First-principles data

At the DFT-r2SCAN level, a HfZrCN(11-20) slab in R3m, No. 160 (8.2 Å thick layer) shows a work function of 3.0 eV.
At the revPBE+D3(BJ) level, Vac_Al× (next to 1 Al and 3 Se) in a sheet of Al2SeS (36-atom supercell) (remark: doubtful) shows a work function of 5.5 eV.
At the DFT (LDA) level, Sb_Ge in a sheet of Al2GeI2 (substituted fraction x = 1/7) shows a work function of 4.8 eV.
Experiment gives VSe2 (P-3m1) a work function of 5 eV (film, 1 layer, 300 K, synchrotron photoemission). At the DFT-r2SCAN level, a two-dimensional crystal of VSe2 in P-3m1, No. 164 (2-layer stack) (remark: not the ground state; doubtful) shows a work function of 5.1 eV.
At the DFT-PBEsol level, a (001)-oriented film of CaBi2 (approximately 9 Å thick) shows a work function of 3.6 eV.
At the PBE+SOC level, the (11-20) surface of TaNbC2 in P-6m2 (7.4 Å film) shows a work function of 4.1 eV.
According to DFT-PBE, a (101)-oriented film of MnFe (roughly 8 Å in thickness, corresponding to a {111} face of the cubic parent) (remark: doubtful) has a work function of 4.8 eV.
At the DFT-PBEsol level, a ZrPtSi2(010) slab in Pmc21, No. 26 (6.9 Å thick layer) shows a work function of 3.1 eV.
According to DFT-PBE, a PtGe2(100) slab in Pnnm, No. 58 (5.8 Å thick layer) has a work function of 4.5 eV.
According to DFT (LDA), a GaAl2(001) slab in I4/mmm, No. 139 (11.7 Å thick layer) has a work function of 4.2 eV.
According to DFT-PBEsol, a Ta2NbCN2(010) slab in Amm2, No. 38 (9.2 Å thick layer) has a work function of 4.5 eV.
Experimentally, Au (Fm-3m) has a work function of 5.1 eV (photoelectric). According to PBE+D3(BJ), a fcc Au(311) slab (13.8 Å thick layer) has a work function of 5.0 eV.
At the revPBE level, a TaRuCoAl(110) slab in P4mm, No. 99 (6.6 Å thick layer) shows a work function of 4.6 eV.
According to DFT-PBEsol, a (101)-oriented film of CaCo2As2 (~11 Å thick, indexed on the ordered crystal's axes) has a work function of 4.6 eV.
According to DFT-HSE06, a Rb2PtS2(100) slab in Immm, No. 71 (5.5 Å thick layer) has a work function of 3.7 eV.
According to DFT-PBEsol, a WCr2P3(11-20) slab in P-6m2, No. 187 (6.2 Å thick layer) (remark: doubtful) has a work function of 4.7 eV.